Calculated properties

Task: estimate the vdW-DF2 result for magnesium metaphosphate (P-31m, no. 162) (at the lattice parameters of MgAs2O6).
Answer: C33 134.6 GPa, C44 37.20 GPa, polycrystalline Poisson's ratio ν (Hill average) 0.173, isotropic aggregate VP 6.792 km/s, transverse elastic wave velocity in the polycrystal 4.271 km/s and θD from elastic constants 633.2 K

Task: estimate the GGA-PBEsol result for Bi2VAsO8 (I-4).
Answer: harmonic mean of the directional hole effective masses 1.112 m_e and median optical excitation energy 5.809 eV

Q: What does r2SCAN+rVV10 give for Ca2Ni4AgSn3 (P-4m2, no. 115)?
A: The calculated band gap is 0.00 eV.

Task: estimate the PET-MAD-S 1.6 (machine-learned potential) result for In4AlAs2Sb3 (Imm2).
Answer: V/N 31.0 A^3/atom

Q: What does GGA-PBEsol give for SrAuSeF (P4/nmm, no. 129) (remark: without LO-TO splitting)?
A: The highest Γ-point phonon frequency is 279 cm-1.

Task: estimate the r2SCAN+D4 result for SOBr2 (P21/m, no. 11).
Answer: electron effective mass m* 2.05 m_e

Task: estimate the GGA-PBEsol result for ZnGe2O5 (C2/c, no. 15) (remark: doubtful).
Answer: harmonic mean of the directional hole effective masses 2.389 m_e

Q: What does r²SCAN give for Mg5Mn2Se3Te4 (R3m, no. 160)?
A: The net magnetic moment μ is 0.71 μB per atom.

Q: What does GGA-PBEsol give for HfZr2Co9 (R-3m, no. 166) ((0001) in-plane biaxial strain of -2%)?
A: The D(E) averaged from about 0.4 eV below to about 0.4 eV above EF is 1.429 states/eV per atom, the elastic strain energy is 14.63 meV/atom and the direction-averaged in-plane stress σip (positive for tension) is -9.883 GPa.

Q: What does PET-OMat-S+D3(BJ) (machine-learned potential) give for AgLiIn2Te4 (I-4, no. 82) (remark: without LO-TO splitting)?
A: The highest Γ-point phonon frequency is 341 cm-1.

Q: What does optPBE-vdW give for ordered CaAl1.5Ga2.5 (P2, no. 3)?
A: The E_form is -0.33 eV atom⁻¹.

Q: What does r²SCAN give for HgZnSeTe (Pmn21)?
A: The length of lattice vector a is 4.299 angstrom, the cell length b is 8.750 angstrom, the lattice parameter c is 6.075 angstrom, the ρ is 6.868 g/cm3, the nearest-neighbor distance averaged over all atoms is 2.570 angstrom and the shortest Hg–neighbor distance in the first coordination shell is 2.687 angstrom.

Q: What does SevenNet-l3i5 (machine-learned potential) give for CaAuAs (P63mc, no. 186)?
A: The incompressibility is 51 GPa.

Q: What does DFT-LDA give for Nb2FeIr (P4/mmm, no. 123) (at the lattice parameters of Hf2FeIr)?
A: The D(E) averaged from about 0.2 eV below to about 0.2 eV above EF is 1.087 states/eV per atom, the avg. Fermi velocity vF is 3.727 10⁵ m/s, the spin polarisation near the Fermi level is 21.75 % and the highest spin moment of any atom is 1.977 Bohr magnetons.

Q: What does r²SCAN give for Hf4GaGeB2 (P-6m2, no. 187)?
A: The D(E) averaged from about 0.2 eV below to about 0.2 eV above EF is 0.419 states/eV per atom, the GH is 82.00 GPa, the Young's modulus (Voigt–Reuss–Hill average) is 201.7 GPa, the C11 is 237.1 GPa, the C12 is 69.12 GPa and the C13 is 77.73 GPa.

Task: estimate the r²SCAN result for ordered Mg0.5Zn0.5S0.25Te0.75 (R3m, no. 160).
Answer: incompressibility 45 GPa

Task: estimate the BLYP result for Cr4Zn2CN (P-3m1, no. 164) (remark: doubtful: it includes the strain energy of another functional's geometry).
Answer: E_form -0.12 eV atom⁻¹

Q: What does HSE give for SrPdPO6 (P312, no. 149)?
A: The V/N is 12.3 A^3/atom.

Experimentally, unstrained EuZnIn (alloy, Imma) has a saturation moment per atom of 2.333 μB (in a saturating field, 5 K, magnetisation).
Q: What does GGA-PBEsol give for EuZnIn (Imm2, no. 44) ((001) in-plane biaxial strain of -0.8%)?
A: The net magnetic moment μ is 2.33 μB per atom.

Task: estimate the GGA-PBEsol result for PtCo3Ni (R3m) (-1.5% uniaxial strain along [010]).
Answer: lattice parameter c 30.62 angstrom, ρ 12.35 g/cm3, nearest-neighbor distance averaged over all atoms 2.449 angstrom, shortest Ni–neighbor distance in the first coordination shell 2.431 angstrom, first-shell Ni bond distance (max.) 2.653 angstrom and mean ε_trans 0.414 %

Task: estimate the Stillinger-Weber (force field) result for 8H-zinc sulfide (P63mc, no. 186) (biaxially strained by +2.4% in the (11-20) plane, cell otherwise fixed).
Answer: elastic strain energy 10.75 meV/atom and direction-averaged in-plane stress σip (positive for tension) 3.475 GPa

Task: estimate the GGA-PBEsol result for strontium pyrotantalate (Cmc21, no. 36) ((001) in-plane biaxial strain of +2%).
Answer: elastic strain energy 9.234 meV/atom and direction-averaged in-plane stress σip (positive for tension) 5.477 GPa

Q: What does GGA-PBEsol give for In5AlP2As4 (P4mm, no. 99)?
A: The D(E) averaged from about 0.4 eV below to about 0.4 eV above EF is 0.454 states/eV per atom.

Q: What does HSE06+D3(BJ) give for C8H5NiS5 (P21, no. 4)?
A: The highest spin moment of any atom is 0.504 Bohr magnetons.